With r2SCAN+rVV10, we obtain for Na4PuSb3Te8 (space group R-3m) a volume of 32 Å³ per atom.
With r2SCAN+U+rVV10, we obtain for WBr2Cl2 (space group C2/m, No. 12) a volume of 27 Å³ per atom.
With r2SCAN+rVV10, we obtain for C10H22N4S2 (space group P2_1/c, No. 14) a volume of 9 Å³ per atom.
Calculations on Sr3PtP4 (space group Immm, No. 71) with r2SCAN yield a volume of 24 Å³ per atom.
With r2SCAN, we obtain for Ba5Pd2Sn (space group I4/mcm) a volume of 38 Å³ per atom.
Calculations on C14H11NO2 (space group P-1, No. 2) with r2SCAN+rVV10 yield a volume of 9 Å³ per atom.
With r2SCAN, we obtain for Sr3AuGa (space group C2/m, No. 12) a volume of 36 Å³ per atom.
Calculations on TiAlB4 (space group Immm, No. 71) with r2SCAN yield a volume of 8 Å³ per atom.
Calculations on MgNiCo2O6 (space group P-1, No. 2) with r2SCAN+U yield a volume of 10 Å³ per atom.
With r2SCAN, we obtain for Rb2NaMgF6 (space group Fm-3m, No. 225) a volume of 15 Å³ per atom.
With r2SCAN, we obtain for La3AgAl2 (space group P4/mmm, No. 123) a volume of 28 Å³ per atom.
With r2SCAN+rVV10, we obtain for LaInCl4 (space group Pnma, No. 62) a volume of 27 Å³ per atom.
With r2SCAN, we obtain for Sr4Mg3In (space group P4/mmm) a volume of 36 Å³ per atom.
With r2SCAN, we obtain for La4Ag2AuGa (space group R-3m, No. 166) a volume of 27 Å³ per atom.
With r2SCAN, we obtain for Cu2Ag3Au8 (space group P2/m, No. 10) a volume of 17 Å³ per atom.
Calculations on SrMg2PtZn (space group I4mm) with r2SCAN yield a volume of 23 Å³ per atom.
With r2SCAN+U, we obtain for Ba3FeGe5O14 (space group C2, No. 5) a volume of 15 Å³ per atom.
Calculations on Mg5Ir3 (space group Cmmm, No. 65) with r2SCAN yield a volume of 16 Å³ per atom.
Calculations on NaGdP4O12 (space group P21/c) with r2SCAN yield a volume of 13 Å³ per atom.
Calculations on VNi4Ga (space group C2/m, No. 12) with r2SCAN yield a volume of 11 Å³ per atom.
Calculations on Ce3EuO4Br4 (space group P4mm, No. 99) with r2SCAN+rVV10 yield a volume of 20 Å³ per atom.
Calculations on Ag3ZnGa7 (space group C2/m, No. 12) with r2SCAN yield a volume of 18 Å³ per atom.
Calculations on C10H14CoN8O2 (space group C2/m, No. 12) with r2SCAN+rVV10 yield a volume of 10 Å³ per atom. When it is measured, the volume is 10.68 Å³/atom (293 K, diffraction).
Calculations on SrIrAl2 (space group R-3m, No. 166) with r2SCAN yield a volume of 23 Å³ per atom.
With r2SCAN+U, we obtain for PbNi2F6 (space group P-31m, No. 162) a volume of 14 Å³ per atom.
With r2SCAN, we obtain for La12RhIr6 (space group R-3) a volume of 31 Å³ per atom.
Calculations on Cs3BiO4 (space group P-1) with r2SCAN yield a volume of 24 Å³ per atom.
With r2SCAN+rVV10, we obtain for FrKSnS3 (space group C2/m) a volume of 33 Å³ per atom.
Calculations on RbLi4Ag3Cl12 (space group Im-3) with r2SCAN yield a volume of 22 Å³ per atom.
Calculations on SrCu2Zn10 (space group Fmmm, No. 69) with r2SCAN yield a volume of 15 Å³ per atom.
Calculations on Ba2TeCl2 (space group P-3m1, No. 164) with r2SCAN+rVV10 yield a volume of 37 Å³ per atom.
With r2SCAN, we obtain for Rb2SrNp2O7 (space group I4/mmm, No. 139) a volume of 18 Å³ per atom.